Computed values

We ran DFT-PBEsol on NaSn3 (space group Pm-3m) (on the lattice of NaPb3) and found that its Hill-averaged Poisson ratio is 0.342, its longitudinal sound speed in the polycrystalline material is 2.609 km s⁻¹, its transverse acoustic velocity vT in polycrystalline form is 1.277 km s⁻¹ and its Debye temperature ΘD from the average sound velocity is 139.8 K.

When ordered InP0.75As0.25 (space group Cm, no. 8) (biaxially strained by +1.5% in the (001) plane) is calculated with GW (G₀W₀@PBE), the calculated band gap is 0.64 eV.

We ran SevenNet-0 (machine-learned potential) on L12 PtFe3 (remark: without LO-TO splitting) and found that its top zone-centre optical mode is 220 1/cm.

We ran PBEsol+D3(BJ) on α-NaN3 (pressure: 1.5 GPa) and found that its conduction-band effective mass is 1.01 m_0.

We ran DFT-PBEsol on GeFe2O4 (space group I-42m, no. 121) (remark: not the ground state) and found that its DOS within ~0.2 eV of EF is 0.697 states/eV per atom, its spin polarization near the Fermi level is -99.44 % and its largest single-site spin moment (m_max) is 3.574 μ_B. As measured, GeFe2O4 (Fd-3m) has an ordered moment of 3 μB (for Fe, give or take 0.1, in a non-coplanar order with six propagation vectors, by neutron diffraction, on a single crystal).

When ordered GaP0.5As0.5 (space group P3m1, no. 156) is calculated with SevenNet-l3i5 (machine-learned potential), the average volume per atom is 22.2 Å3/atom.

When Zn2SnGeO6 (space group R3, no. 146) (biaxially strained by -4.5% in the (0001) plane) is calculated with GW (G₀W₀@PBE), the calculated band gap is 2.92 eV.

When PbAl2HfO6 (space group I-42m, no. 121) is calculated with MACE-MPA-0 (machine-learned potential), the average volume per atom is 10.7 Å3/atom.